{"formula": "Mg4MnO5", "sg": "C2/m", "xc": "r²SCAN+U", "magnetic moment per atom [Bohr magnetons per atom]": 0.00}
{"formula": "Sr5CaPb3", "sg": "Imm2", "xc": "r2SCAN", "magnetic moment per atom [Bohr magnetons per atom]": 0.00}
{"formula": "Fe3Co4RhB2", "sg": "P4/mbm", "xc": "PBE", "magnetic moment per atom [Bohr magnetons per atom]": 1.36}
{"formula": "KTlF4", "sg": "P-6", "xc": "r2SCAN", "magnetic moment per atom [Bohr magnetons per atom]": 0.00}
{"formula": "PrScGe", "sg": "I4/mmm", "xc": "PBE", "remark": "4f moments left out", "magnetic moment per atom [Bohr magnetons per atom]": 0.26, "observed": "saturation moment per atom 0.7833 μB (polycrystal, 2 K, magnetization)"}
{"formula": "TlVI4", "sg": "I4_1/a", "xc": "r²SCAN+U+rVV10", "remark": "the magnetic order is undecided", "magnetic moment per atom [Bohr magnetons per atom]": 0.00}
{"formula": "RaNiIO6", "sg": "P312", "xc": "r2SCAN", "remark": "the magnetic order is undecided", "magnetic moment per atom [Bohr magnetons per atom]": 0.11}
{"formula": "NaCuOF", "sg": "Pmmm", "xc": "r2SCAN", "magnetic moment per atom [Bohr magnetons per atom]": 0.00}
{"formula": "HfTa3C4", "sg": "Pm-3m", "xc": "r2SCAN", "magnetic moment per atom [Bohr magnetons per atom]": 0.00}
{"formula": "Li3MgCuSn2", "sg": "R3m", "xc": "r2SCAN", "magnetic moment per atom [Bohr magnetons per atom]": 0.00}
{"formula": "LaPS", "sg": "Pnma", "xc": "PBE", "magnetic moment per atom [Bohr magnetons per atom]": 0.00}
{"formula": "ZrPd2Cd", "sg": "Fm-3m", "xc": "r2SCAN", "magnetic moment per atom [Bohr magnetons per atom]": 0.00}
{"formula": "Mo7O(P2O7)6", "sg": "Pm", "xc": "r²SCAN+U", "remark": "the magnetic order is undecided", "magnetic moment per atom [Bohr magnetons per atom]": 0.00}
{"formula": "KCaP", "sg": "P4/nmm", "xc": "HSE06", "magnetic moment per atom [Bohr magnetons per atom]": 0.00}
{"formula": "NiOsF6", "sg": "R-3", "xc": "r²SCAN+U", "magnetic moment per atom [Bohr magnetons per atom]": 0.00}
{"formula": "Ag2MnSnS4", "sg": "Pmn21", "xc": "r2SCAN", "magnetic moment per atom [Bohr magnetons per atom]": 0.00}
{"formula": "Na2BaMnV2O8", "sg": "P-3", "xc": "r2SCAN", "magnetic moment per atom [Bohr magnetons per atom]": 0.00}
{"formula": "LuAuO", "sg": "P4/nmm", "xc": "optB86b-vdW", "magnetic moment per atom [Bohr magnetons per atom]": 0.00}
{"formula": "SrAg2ZrSe4", "sg": "I222", "xc": "HSEsol", "magnetic moment per atom [Bohr magnetons per atom]": 0.00}
{"formula": "BaFe2O4", "sg": "I-4", "xc": "r²SCAN+U", "magnetic moment per atom [Bohr magnetons per atom]": 0.00}
{"formula": "La(CN2)Cl", "sg": "P2_1/m", "xc": "r²SCAN+rVV10", "magnetic moment per atom [Bohr magnetons per atom]": 0.00}
{"formula": "VMnSb", "sg": "P-62m", "xc": "r2SCAN", "magnetic moment per atom [Bohr magnetons per atom]": 0.32}
{"formula": "Rb2TiO3", "sg": "Cmcm", "xc": "r²SCAN+rVV10", "magnetic moment per atom [Bohr magnetons per atom]": 0.00}
{"formula": "KNbF3", "sg": "Pm-3m", "xc": "r2SCAN", "magnetic moment per atom [Bohr magnetons per atom]": 0.00}
{"formula": "Li2CuSb", "sg": "F-43m", "xc": "r²SCAN+rVV10", "magnetic moment per atom [Bohr magnetons per atom]": 0.00}
{"formula": "MgIn2Se4", "sg": "Cmcm", "xc": "r²SCAN+rVV10", "magnetic moment per atom [Bohr magnetons per atom]": 0.00}
{"formula": "LiBF4", "sg": "I41/amd", "xc": "PBE", "magnetic moment per atom [Bohr magnetons per atom]": 0.00}
{"formula": "AcMnO3", "sg": "Imma", "xc": "r²SCAN+U", "magnetic moment per atom [Bohr magnetons per atom]": 0.80}
{"formula": "Na2Ni3In7", "sg": "P-3m1", "xc": "r2SCAN", "magnetic moment per atom [Bohr magnetons per atom]": 0.00}
{"formula": "KCo2O4", "sg": "P21/m", "xc": "r²SCAN+rVV10", "remark": "the magnetic order is undecided", "magnetic moment per atom [Bohr magnetons per atom]": 0.14}
{"formula": "CsWO2N", "sg": "Pbcm", "xc": "r2SCAN", "magnetic moment per atom [Bohr magnetons per atom]": 0.00}
{"formula": "Na2SnSe3", "sg": "P21/c", "xc": "r²SCAN+rVV10", "magnetic moment per atom [Bohr magnetons per atom]": 0.00}